Compound & Space group & Case & Functional & Result & measured \\
\hline
monoclinic MgCdTeS & Pm & - & r2SCAN+D3(BJ) & maximum zone-centre vibrational frequency of the computational cell 346.6 cm^-1 & - \\
rhombohedral SnTe & R3m & - & PET-MAD-S 1.6 (machine-learned potential) & maximum zone-centre vibrational frequency of the computational cell 58.63 cm^-1 & - \\
tetragonal Rb$_{2}$InBr$_{5}$ & P4/mmm & - & DFT-r2SCAN & maximum zone-centre vibrational frequency of the computational cell 196.1 cm^-1 & - \\
monoclinic Mo$_{3}$WO$_{12}$ & Cm & - & DFT-r2SCAN & maximum zone-centre vibrational frequency of the computational cell 1027 cm^-1 & - \\
orthorhombic KRbF$_{4}$ & Cmmm & - & vdW-DF-cx & maximum zone-centre vibrational frequency of the computational cell 416.4 cm^-1 & - \\
orthorhombic CsK$_{2}$LiCl$_{4}$ & Cmmm & - & MACE-MPA-0 (machine-learned potential) & maximum zone-centre vibrational frequency of the computational cell 198.4 cm^-1 & - \\
orthorhombic Pb$_{2}$SnSTe$_{2}$ & Imm2 & - & DFT-r2SCAN & maximum zone-centre vibrational frequency of the computational cell 167.6 cm^-1 & - \\
monoclinic Cd$_{3}$In$_{3}$P$_{3}$SeS$_{2}$ & Cm & - & DFT-HSE06 & maximum zone-centre vibrational frequency of the computational cell 349.6 cm^-1; mixing energy relative to CdInPS and CdInPSe in the R3m structure 0.080 meV per atom & - \\
L10 PtMn & - & under uniaxial strain of -1.6% in the [001] direction & MACE-MPA-0 (machine-learned potential) & maximum zone-centre vibrational frequency of the computational cell 227.8 cm^-1; total energy per atom referenced to zero strain 1.194 meV per atom; uniaxial tensile stress (negative in compression) -1.445 GPa & - \\
orthorhombic Li$_{3}$NbV$_{2}$Co$_{3}$Al$_{3}$ & Imm2 & - & DFT-r2SCAN & maximum zone-centre vibrational frequency of the computational cell 555.6 cm^-1; mixing energy relative to LiNbCoAl and LiVCoAl in the F$\bar{4}$3m structure 10.06 meV per atom & - \\
orthorhombic Ag$_{2}$Te & P2$_{1}$2$_{1}$2$_{1}$ & - & DFT-r2SCAN & maximum zone-centre vibrational frequency of the computational cell 160.7 cm^-1 & - \\
NaLi3Be2Te2S2 & Cm & - & DFT-r2SCAN & maximum zone-centre vibrational frequency of the computational cell 581.7 cm^-1 & - \\
monoclinic RbFeSe$_{2}$ & C2/c & -0.8% equibiaxial strain in (010) & DFT-HSE06 & maximum zone-centre vibrational frequency of the computational cell 306.7 cm^-1; maximum local spin moment 3.725 μ_B; total energy per atom referenced to zero strain 0.531 meV per atom; average in-plane normal stress (+ tensile, − compressive) -0.341 GPa & unstrained RbFeSe2 (C2/c): ordered moment = 2.66 μB (powder, for Fe, neutron diffraction) \\
orthorhombic SrMg$_{2}$InGa & Fmm2 & - & PET-MAD-S 1.6 (machine-learned potential) & maximum zone-centre vibrational frequency of the computational cell 242.3 cm^-1 & - \\
orthorhombic CaMgSe$_{2}$ & Cmcm & - & DFT-HSE06 & maximum zone-centre vibrational frequency of the computational cell 313.7 cm^-1 & - \\
Ti3Sb & Pm-3n & - & PET-OMat-S (machine-learned potential) & maximum zone-centre vibrational frequency of the computational cell 286.2 cm^-1 & - \\
trigonal IrOCl & P3m1 & - & HSE06+D3 & maximum zone-centre vibrational frequency of the computational cell 511.8 cm^-1 & - \\
orthorhombic Zr$_{2}$TiPd$_{3}$Zn$_{6}$ & Imm2 & - & SevenNet-0 (machine-learned potential) & maximum zone-centre vibrational frequency of the computational cell 212.7 cm^-1 & - \\
triclinic AlGaSe$_{4}$ & P1 & - & PET-OMat-S+D3(BJ) (machine-learned potential) & maximum zone-centre vibrational frequency of the computational cell 416.7 cm^-1; mixing energy relative to GaSe$_{2}$ and AlSe$_{2}$ in the P$\bar{1}$ structure 0.615 meV per atom & - \\
NiAuSn2 & P-3m1 & - & PET-OMat-S (machine-learned potential) & maximum zone-centre vibrational frequency of the computational cell 223.0 cm^-1; mixing energy relative to AuSn and NiSn in the P63/mmc structure -2.748 meV per atom & - \\
cubic MnGa$_{4}$ & Im$\bar{3}$m & +2% equibiaxial strain in (111) & MACE-MPA-0 (machine-learned potential) & maximum zone-centre vibrational frequency of the computational cell 261.0 cm^-1; total energy per atom referenced to zero strain 7.302 meV per atom; average in-plane normal stress (+ tensile, − compressive) 3.193 GPa & - \\
WMoHfO8 & P3m1, No. 156 & - & HSE06+D3 & maximum zone-centre vibrational frequency of the computational cell 1074 cm^-1 & - \\
chalcopyrite AgInS$_{2}$ & I$\bar{4}$2d & - & DFT-HSE06 & maximum zone-centre vibrational frequency of the computational cell 331.0 cm^-1 & - \\
trigonal InAlSeS & P3m1 & - & PET-MAD-S 1.6+D3(BJ) (machine-learned potential) & maximum zone-centre vibrational frequency of the computational cell 385.8 cm^-1 & - \\
monoclinic AuAlSeS & P2 & - & DFT-HSE06 & maximum zone-centre vibrational frequency of the computational cell 427.2 cm^-1; mixing energy relative to AuAlS$_{2}$ and AuAlSe$_{2}$ in the P2/c structure 9.011 meV per atom & - \\
monoclinic SrCaSn$_{3}$O$_{8}$ & Cm & - & DFT-r2SCAN & maximum zone-centre vibrational frequency of the computational cell 625.9 cm^-1; mixing energy relative to Ca$_{2}$Sn$_{3}$O$_{8}$ and Sr$_{2}$Sn$_{3}$O$_{8}$ in the C2/m structure 5.640 meV per atom & - \\
Ru2PdPtO8 & Immm & - & HISS & maximum zone-centre vibrational frequency of the computational cell 833.5 cm^-1 & - \\
monoclinic Bi$_{2}$Te$_{2}$Se & Cm & - & rVV10 & maximum zone-centre vibrational frequency of the computational cell 144.3 cm^-1; mixing energy relative to Bi$_{2}$Te$_{3}$ and Bi$_{2}$Se$_{3}$ in the R$\bar{3}$m structure 10.85 meV per atom & - \\
Ba4AsBr4Cl & Immm, No. 71 & - & DFT-r2SCAN & maximum zone-centre vibrational frequency of the computational cell 155.3 cm^-1; mixing energy relative to Ba$_{4}$AsBr$_{5}$ and Ba$_{4}$AsCl$_{5}$ in the Immm structure 6.598 meV per atom & - \\
tetragonal LaBiAl$_{2}$O$_{6}$ & I4mm & - & MACE-MPA-0 (machine-learned potential) & maximum zone-centre vibrational frequency of the computational cell 739.3 cm^-1 & - \\
rhombohedral Hf$_{3}$MoW$_{2}$N$_{6}$ & R32 & - & PET-MAD-S 1.6 (machine-learned potential) & maximum zone-centre vibrational frequency of the computational cell 571.5 cm^-1 & - \\
Li$_{7}$RbO$_{4}$ & P-43m & - & MACE-MPA-0 (machine-learned potential) & maximum zone-centre vibrational frequency of the computational cell 566.6 cm^-1 & - \\